tsumoite (BiTe) | rVV10 | lattice constant a 4.527 Å | c lattice constant 24.41 Å; vs measured: a = 4.422, c = 24.05 Å (diffraction)
WS2, 2D sheet | DFT-HSE06 | calculated largest energy gap near the Fermi level 2.299 eV | calculated energy gap between occupied and unoccupied states 2.299 eV
ScInN2 in C2/m, No. 12 | DFT-PBEsol | Hill-averaged shear modulus GH 115.1 GPa | polycrystalline Young's modulus (Hill) 288.4 GPa | ν (Hill average) 0.253 | longitudinal sound speed in the polycrystalline material 7.282 km s⁻¹ | polycrystalline shear wave velocity 4.186 km s⁻¹
InAl5 in C2/m, No. 12, neutral Al monovacancy (site 1 of 3), In-rich limit, 36-atom supercell | revTPSS (remark: doubtful: it includes the strain energy of another functional's geometry) | ΔEf 0.78 eV
Al2AsSb in P3m1, No. 156 | DFT-PBEsol | Hill-averaged shear modulus GH 31.90 GPa | polycrystalline Young's modulus (Hill) 81.44 GPa | C11 107.0 GPa | C12 41.29 GPa | C13 31.04 GPa
Ag2CdTiO4 in P-3m1, No. 164, substitutional Ta on the Ti site, 1 of 4 replaced | DFT-PBEsol | lattice constant a 3.126 Å | c lattice constant 12.81 Å | mean dopant–neighbour distance over the 6 closest atoms 2.046 Å | lattice volume change on a per-atom basis 1.075 %
SnSi4C3Ge2 in P3m1, No. 156, neutral Si monovacancy (site 3 of 4), 30 atoms per supercell | DFT-PBE | mean density of states in a window of roughly ±0.4 eV centred on EF 0.245 states/eV per atom
B1 MgSe, substitutional Sb on the Se site, 1 of 16 replaced | PBE+D3(BJ) (remark: doubtful: it includes the strain energy of another functional's geometry) | substitution energy 3.42 eV
Si2N2O, (110) thin film, about 9 Å thick, with antimony in place of the outermost nitrogen | DFT-PBE | ionization potential 4.94 eV
Al2CO in P-6m2, No. 187, substitutional P on the C site, 1 of 8 replaced | DFT (LDA) (remark: doubtful: the moment doesn't fit the electron count, so bands are partly filled on this k-mesh) | net μ_spin per cell 0.708 μB | largest atomic spin magnetic moment 0.297 μB
Ba3N in P63/mcm, No. 193, substitutional Y on the Ba site, 1 of 18 replaced | BLYP | mean density of states in a window of roughly ±0.4 eV centred on EF 0.729 states/eV per atom
ZrTaC2 in P4/mmm, No. 123, (110) surface, 4.6 Å thick film | DFT-PBE | surface energy per unit area 1.67 J/m2
HfSiC2 in R3m, (11-20) surface, 9.8 Å film | DFT-PBE (remark: doubtful: it includes the strain energy of another functional's geometry) | surface energy per unit area 1.27 J/m2
PtSn4 in Ccce, No. 68, (001) surface, 9.6 Å thick film | DFT-PBEsol | mean density of states in a window of roughly ±0.2 eV centred on EF 0.546 states/eV per atom
InAl2N3 in Cmc21, No. 36 | MACE-MPA-0 (machine-learned potential) | bulk elastic modulus 168 GPa
Al3In in I4/mmm, No. 139, (100) surface, 10.5 Å thick film | DFT-PBE | calculated VBM–CBM gap 0.00 eV